Computed values

- SnGeTiSiO8 (Imm2, No. 44): DFT-PBEsol lattice parameter a 6.357 angstrom, b 6.418 angstrom, cell parameter along the c axis 5.838 angstrom
- WMoSTe3 (P3m1, No. 156), chlorine atom occupying a sulfur lattice site, 1 of 4 replaced: rev-vdW-DF2 lattice parameter a 3.445 angstrom, cell parameter along the c axis 13.68 angstrom, ⟨d⟩ from the doped site to its 3 NNs 2.569 angstrom, relative variation of the volume per atom 0.634 %
- orthorhombic ZnSb (Pbca, No. 61), tellurium atom occupying an antimony lattice site, 1 of 16 replaced: DFT-r2SCAN lattice parameter a 6.236 angstrom, b 7.744 angstrom, cell parameter along the c axis 8.141 angstrom, ⟨d⟩ from the doped site to its 5 NNs 2.857 angstrom, relative variation of the volume per atom 0.504 %
- CoZnO3 (R-3): DFT-PBEsol lattice parameter a 4.888 angstrom, cell parameter along the c axis 13.52 angstrom
- rock-salt SiC (Fm-3m, No. 225): DFT-PBE lattice parameter a 4.056 angstrom, ρ 3.991 g/cm³, average nearest-neighbor distance 2.028 angstrom, average distance from Si to its 6 nearest neighbors 2.028 angstrom [experiment: SiC (2H wurtzite, P63mc): density 3.2 g/cm³ (single crystal, X-ray density, X-ray diffraction)]
- Hf3P2S3 (P-62m): DFT-PBE lattice parameter a 7.113 angstrom, cell parameter along the c axis 3.566 angstrom, ρ 7.372 g/cm³, average nearest-neighbor distance 2.569 angstrom, average distance from S to its 3 nearest neighbors 2.492 angstrom
- ZrSnSe4 (P-3m1), Ti substituting for Sn, 1 in 4: r²SCAN+D3(BJ) lattice parameter a 3.783 angstrom, cell parameter along the c axis 12.31 angstrom, ⟨d⟩ from the doped site to its 6 NNs 2.604 angstrom, relative variation of the volume per atom -1.782 %
- Hf3TiCN3 (R3m, No. 160): DFT-PBE lattice parameter a 3.187 angstrom, cell parameter along the c axis 31.08 angstrom
- InP, cadmium atom occupying an indium lattice site, 1 of 16 replaced: DFT-PBE lattice parameter a 5.955 angstrom, ⟨d⟩ from the doped site to its 4 NNs 2.577 angstrom, relative variation of the volume per atom -0.186 %
- 4H-SnS2, chlorine atom occupying a sulfur lattice site (site 2 of 2), 1 of 16 replaced: PBE+D3(BJ) lattice parameter a 3.686 angstrom, cell parameter along the c axis 11.63 angstrom, ⟨d⟩ from the doped site to its 3 NNs 2.753 angstrom, relative variation of the volume per atom 0.957 %
- half-Heusler YPtSb, scandium atom occupying an yttrium lattice site, 1 of 8 replaced: DFT-PBE lattice parameter a 6.591 angstrom, ⟨d⟩ from the doped site to its 4 NNs 2.760 angstrom, relative variation of the volume per atom -1.196 %
- GaAlSb2 (Cm, No. 8): DFT-PBE lattice parameter a 6.288 angstrom, b 5.585 angstrom, cell parameter along the c axis 6.270 angstrom, ρ 5.909 g/cm³, average nearest-neighbor distance 2.835 angstrom, β angle of the conventional unit cell 119.7 degrees
- MgHg4S5 (I-4m2, No. 119): DFT-PBEsol lattice parameter a 4.147 angstrom, cell parameter along the c axis 28.92 angstrom
- WMoP2Cl2 (P3m1, No. 156): PBE+D3(BJ) lattice parameter a 3.124 angstrom, cell parameter along the c axis 12.37 angstrom
- Ta3Ti (Cmmm): DFT-PBE lattice parameter a 3.318 angstrom, b 4.653 angstrom, cell parameter along the c axis 9.338 angstrom, ρ 13.61 g/cm³, average nearest-neighbor distance 2.851 angstrom, min. internuclear distance 2.849 angstrom
- galena (PbS): DFT-PBE lattice parameter a 6.009 angstrom, ρ 7.325 g/cm³, average nearest-neighbor distance 3.004 angstrom, min. internuclear distance 3.004 angstrom [experiment: a = 5.936 Å (diffraction), density 7.597 g/cm³ (galena, at STP)]
- MgZnO2 (P3m1, No. 156), bromine atom occupying an oxygen lattice site (site 6 of 6), 1 of 18 replaced: DFT-PBEsol lattice parameter a 3.302 angstrom, cell parameter along the c axis 15.81 angstrom, ⟨d⟩ from the doped site to its 4 NNs 2.520 angstrom, relative variation of the volume per atom 4.872 %
- PtGe2 (Pnnm, No. 58): DFT-PBE lattice parameter a 5.828 angstrom, b 6.267 angstrom, cell parameter along the c axis 2.992 angstrom, ρ 10.34 g/cm³, average nearest-neighbor distance 2.533 angstrom, min. internuclear distance 2.533 angstrom [experiment: a = 5.779, b = 6.197, c = 2.914 Å (diffraction, on the paper's own axes)]
- Al2AsP (P-4m2, No. 115), selenium atom occupying a phosphorus lattice site, 1 of 8 replaced: DFT-PBEsol lattice parameter a 3.949 angstrom, cell parameter along the c axis 5.576 angstrom, ⟨d⟩ from the doped site to its 4 NNs 2.538 angstrom, relative variation of the volume per atom 0.401 %
- Ta2O5 (Cmmm, No. 65), nitrogen atom occupying an oxygen lattice site (site 3 of 3), 1 of 20 replaced: DFT-r2SCAN lattice parameter a 3.831 angstrom, b 13.12 angstrom, cell parameter along the c axis 3.862 angstrom, ⟨d⟩ from the doped site to its 2 NNs 1.951 angstrom, relative variation of the volume per atom 0.602 %
- SiO2 (P6322): DFT-PBEsol lattice parameter a 5.078 angstrom, cell parameter along the c axis 8.602 angstrom [experiment: a = 5.01 Å (β-tridymite (intermediate))]
- SnGe2Si5 (P3m1), Al substituting for Ge (next to 1 Ge and 3 Si), 1 in 8: DFT-r2SCAN lattice parameter a 3.958 angstrom, cell parameter along the c axis 13.20 angstrom, ⟨d⟩ from the doped site to its 4 NNs 2.420 angstrom, relative variation of the volume per atom 0.292 %
- Sn4GeSeTe4 (R3m), Sb substituting for Te (site 3 of 4), 8.33% Sb: DFT-PBEsol lattice parameter a 4.304 angstrom, cell parameter along the c axis 53.42 angstrom, ⟨d⟩ from the doped site to its 6 NNs 3.030 angstrom, relative variation of the volume per atom -1.377 %
- CuInSe2 (R3m), Cd substituting for In, 1 in 7: DFT-PBEsol lattice parameter a 4.054 angstrom, cell parameter along the c axis 20.12 angstrom, ⟨d⟩ from the doped site to its 4 NNs 2.640 angstrom, relative variation of the volume per atom -0.382 %
- NaTiO2 (R3m, No. 160), cobalt atom occupying a titanium lattice site, 1 of 7 replaced: DFT-r2SCAN lattice parameter a 2.979 angstrom, cell parameter along the c axis 16.66 angstrom, ⟨d⟩ from the doped site to its 6 NNs 2.189 angstrom, relative variation of the volume per atom 0.843 %
- CuPt-ordered In2AsSb (R3m, No. 160): DFT-r2SCAN lattice parameter a 4.480 angstrom, cell parameter along the c axis 21.98 angstrom
- WSTe (P3m1, No. 156): r²SCAN+D3(BJ) lattice parameter a 3.342 angstrom, cell parameter along the c axis 26.56 angstrom
- GaAlN2 (P3m1, No. 156), germanium atom occupying a gallium lattice site (site 2 of 3), 16.7% Ge-doped: DFT-PBEsol lattice parameter a 3.159 angstrom, cell parameter along the c axis 15.38 angstrom, ⟨d⟩ from the doped site to its 4 NNs 1.971 angstrom, relative variation of the volume per atom 1.442 %
- AlAs, film, in (110) orientation,, thickness ≈ 10 Å: DFT-PBE lattice parameter a 4.054 angstrom, b 5.734 angstrom, average nearest-neighbor distance 2.464 angstrom, geometric thickness (center to center of the outermost atoms) 8.557 angstrom
- BiSbSeTe2 (R3m, No. 160), arsenic atom occupying a selenium lattice site, 7.69% As-doped: PBE+D3(BJ) lattice parameter a 4.231 angstrom, cell parameter along the c axis 29.73 angstrom, ⟨d⟩ from the doped site to its 6 NNs 2.968 angstrom, relative variation of the volume per atom 0.041 %
- HgTe (P3221), Li substituting for Hg, 1 in 12: DFT-PBE lattice parameter a 4.687 angstrom, cell parameter along the c axis 10.29 angstrom, ⟨d⟩ from the doped site to its 2 NNs 2.779 angstrom, relative variation of the volume per atom -3.592 %
- FeCu4Al5 (P4/mmm): DFT-PBEsol lattice parameter a 2.940 angstrom, cell parameter along the c axis 14.52 angstrom, ρ 5.888 g/cm³, average nearest-neighbor distance 2.516 angstrom, min. internuclear distance 2.455 angstrom